DFT results

| Compound | Symmetry | System | Functional | Remark | Result | experiment |
|---|---|---|---|---|---|---|
| ReCu3Sr4O12 | I4/mmm | - | r2SCAN+U | - | largest atomic moment 0.82 μB; magnetisation 0.00 T; size of the spin polarisation at Fermi level 0.00 % | - |
| AlZn2NaTe4 | I-4 | - | HSE | - | calculated band gap 2.0 eV | - |
| In3N2 | P3m1 | - | r2SCAN+rVV10 | - | net magnetic moment 0.0 μB per atom | - |
| GaNi3Si5 | Imm2 | hydrogen at an interstitial site (H_i) | GGA-PBEsol | - | binding energy of one added H atom -1.25 eV; volume that one added H atom takes up 4.0 Å³; change of the cell's net moment with one H atom added 0.00 μB | - |
| Sc6Ba2C3Te6 | P-31m | - | r²SCAN | - | density 5.41 g/cm³; energy above competing phases 322 meV/atom; cohesive energy 4.81 eV/atom; states at Fermi level 0.22 per eV per atom | - |
| In2SbSeS | P-3m1 | - | r2SCAN+rVV10 | - | volume 30 Å³ per atom | - |
| Os2Ni27O30 | P-1 | - | r2SCAN+U | - | bulk modulus 206 GPa | - |
| rutile-type CoF2 | - | - | r2SCAN+U | - | density 4.59 g/cm³; energy above competing phases -343 meV/atom | density = 4.46 g/cm³ (tetragonal) |
| WFe2MgSr6O14 | P4/n | - | r²SCAN | the magnetic order is undecided | net magnetic moment 0.3 μB per atom | - |
| Ca3SrGeSi | P2_1/m | - | HSE | - | net magnetic moment 0.0 μB per atom | - |
| Ge3F8 | P2_1/c | - | r2SCAN+rVV10 | - | net magnetic moment 0.0 μB per atom | - |
| BePt2Fe | P4/mmm | - | r²SCAN | - | formation energy -0.6 eV per atom | - |
| Ba9As2Se6 | Cmcm | - | r²SCAN | - | density 4.74 g/cm³; energy above competing phases 30 meV/atom; cohesive energy 4.36 eV/atom | - |
| TaGaBa2O6(210) | Fm-3m | - | r²SCAN | - | surface energy 1.2 J/m² | - |
| Pb3AgBa3(20-1) | C2/m | - | r²SCAN | - | surface energy 0.3 J/m² | - |
| CdZn2I5 | C2/m | neutral Cd vacancy | r2SCAN+rVV10 | - | change of the net moment by a vacancy 0.00 μB | - |
| TaHf7Tl3Sb4S24 | P312 | - | r²SCAN | - | shear modulus 15 GPa; Young's modulus 37 GPa | - |
| Pb2CdZnBr8 | I-4 | - | HSE | - | calculated least direct gap 4.24 eV | - |
| CsLaTa2O7 | Pmc21 | - | HSE | - | calculated band gap 4.2 eV | - |
| YTaN2 | P63/mmc | (10-12) surface | r²SCAN | - | surface energy 1.9 J/m² | - |
| Ti4N5(001) | I4/m | - | r²SCAN | on (001), N next to Ti, H to N | energy of NH3's fragments side by side in r2SCAN -0.55 eV | - |
| CsSbO3 | R-3 | - | r²SCAN | - | bulk modulus 30 GPa | - |
| monoclinic Nb6C5 | C2/m | - | r²SCAN | - | volume 12 Å³ per atom | volume = 12.00 Å³/atom (diffraction) |
| NdSc(BO3)2 | R-3 | (01-12) surface, against: SiC | band alignment (HSE06, as a correction to r2SCAN) | 4f levels left out | barrier for electrons from cubic SiC by HSE06 2.02 eV; barrier for holes from cubic SiC by HSE06 2.22 eV; limiting barrier from cubic SiC by HSE06 at the most stable face 2.02 eV | - |